Calculated properties

crystal & space group & case & method & remark & maximum zone-center phonon frequency (no LO-TO splitting) [1/cm] & measured \\
\hline
LaCoGaSi & Cmcm & - & DFT-PBEsol & without LO-TO splitting & 323 & - \\
MoTa2Nb4 & C2/m & - & PET-OMat-S (machine-learned potential) & without LO-TO splitting & 203 & - \\
Ba2VO4 & I4/mmm & - & DFT-HSE06 & without LO-TO splitting & 587 & - \\
Pd2PtNiSi4 & Amm2 & - & PET-OMat-S (machine-learned potential) & without LO-TO splitting & 382 & - \\
MoNb2C & Cmcm & - & PET-OMat-S (machine-learned potential) & without LO-TO splitting & 463 & - \\
Co3Pd5 & P4/mmm & - & DFT (LDA) & without LO-TO splitting & 260 & - \\
Mo5CrN6 & C2/m & - & DFT-PBEsol & without LO-TO splitting & 616 & - \\
Al2B2P3N & P3m1 & - & PET-OMAD-S (machine-learned potential) & without LO-TO splitting & 729 & - \\
MnCr2Co5 & Cmmm & - & DFT-PBEsol & without LO-TO splitting & 317 & - \\
chloranil (C6Cl4O2) & - & at 3 gigapascals & rVV10 & without LO-TO splitting & 1634 & C6Cl4O2 (P21/c) at ambient pressure: highest zone-centre phonon = 1690 cm⁻¹ (powder, FTIR absorption) \\
Nb7Cu & I4/mmm & - & PET-OMat-S (machine-learned potential) & without LO-TO splitting & 218 & - \\
Pt3Pd4Sn & C2/m & - & DFT-PBEsol & without LO-TO splitting & 203 & - \\